First-principles data

## tetragonal HfPd2Si2 (space group I4/mmm, no. 139)
r2SCAN results
remark: doubtful: it includes the strain energy of another functional's geometry
formation energy: -0.7 eV/atom

## hexagonal Ba2Zn2SiPb (space group P-6m2, no. 187)
optB86b-vdW results
computed band gap: 0.0 eV

## orthorhombic In3Ni2 (space group Immm, no. 71)
LDA results
remark: doubtful: it includes the strain energy of another functional's geometry
formation energy: 0.0 eV/atom
experiment: In3Ni2 (P-3m1): formation enthalpy = -103.6 kJ/mol (298.15 K, experimental value quoted from Schmid)

## rhombohedral NaZnSeH (space group R-3m, no. 166), -1.5% biaxial strain in the (11-20) plane
r2SCAN+SOC results
volume: 18 Å³/atom

## monoclinic Li4Ag3AuS4 (space group C2/m, no. 12)
PBEsol results
hole mass (harmonic mean over directions): 0.438 m_e
shear modulus (Hill average): 12.48 GPa
Young's modulus (Hill average): 34.11 GPa
highest zone-centre vibration of the computed cell: 412.7 cm⁻¹
energy of mixing from LiAgS and LiAuS in the Cmme structure: -3.348 meV/atom
Poisson's ratio (Hill average): 0.367

## monoclinic Sr2PdPtBi2 (space group Pc, no. 7)
r2SCAN results
mean distance from the Bi site to its 3 nearest neighbours: 2.694 Å

## orthorhombic Cd2BeSeTe2 (space group Imm2, no. 44)
PBEsol results
mean electron effective mass: 0.10 m_e

## 1T-PtTe2, +2.25% shear strain between [1-100] and [11-20]
r2SCAN results
computed band gap: 0.0 eV
experiment: PtTe2 (1T monolayer, P-3m1): band gap = 0.51 eV (monolayer, film, scanning tunneling spectroscopy)

## CdZn2S2Se (space group P3m1)
GW (G₀W₀@HSE06) results
computed smallest direct gap: 2.724 eV

## monoclinic KNa2POS3 (space group Cm, no. 8), at 0.5 GPa
DD-PBE0 results
computed smallest direct gap: 5.553 eV

## Sr2PtPd3 (space group R-3m)
HSE06 results
lowest optical phonon at the zone centre (negative if imaginary): 68.53 cm⁻¹

## rhombohedral Mg3Rh3Ge (space group R-3m, no. 166)
PET-MAD-S 1.6 (machine-learned potential) results
volume: 16 Å³/atom